Calculated properties

WC run on GeIn₄STe₆ (space group #164), (0001) biaxial strain, ε = -2% finished: computed electronic band gap = 0.00 eV
SOGGA run on SrNbF6 (space group Fm-3m) finished: computed electronic band gap = 0.00 eV
LDA run on BaCdO₂ (barium cadmium oxide) (space group #123) finished: computed electronic band gap = 0.00 eV
optB88-vdW run on Cd3Zn2Se5 (space group I-4m2) finished: computed electronic band gap = 0.62 eV [lab value: Cd0.6Zn0.4Se (alloy, hexagonal wurtzite, P63mc): band gap 2.2 eV (film, 300 K, optical transmission)]
LDA run on VSn₂ intermetallic (space group #70) finished: computed electronic band gap = 0.00 eV
r2SCAN run on MgZr₂ScRu₂ intermetallic (space group #107) finished: computed electronic band gap = 0.00 eV
r2SCAN run on Hg4Cd3Se2Te5 (space group R3m), on the lattice of Hg4Zn3Se2Te5 finished: computed electronic band gap = 0.00 eV
LDA run on AuSn (space group P6/mmm) (remark: doubtful: it relaxed to a cell whose proportions differ from the given one's by over 8%) finished: computed electronic band gap = 0.00 eV [lab value: AuSn (B8_1, P63/mmc): band gap 0 eV (a metal, no gap)]